Zn4B6O12Se (I-43m): calculated and measured properties

### Volume
| source | value | notes |
|---|---|---|
| r2SCAN | 9.82 Å³/atom | calculated |
| r2SCAN+rVV10 | 9.76 Å³/atom | calculated |
| HSE06 | 9.85 Å³/atom | calculated |
| expt. | 9.85 Å³/atom | 140 K, diffraction |

### Band gap
| source | value | notes |
|---|---|---|
| r2SCAN | 5.12 eV | calculated |
| DD-r2SCANH with spin-orbit coupling | 7.62 eV | calculated |
| GW (G₀W₀@r2SCAN) | 7.21 eV | calculated |
| r2SCAN+rVV10 | 5.10 eV | calculated |
| G₀W₀@r2SCAN | 7.27 eV | calculated |
| HSE06 | 6.20 eV | calculated |
| expt. | 4.42 eV | optical |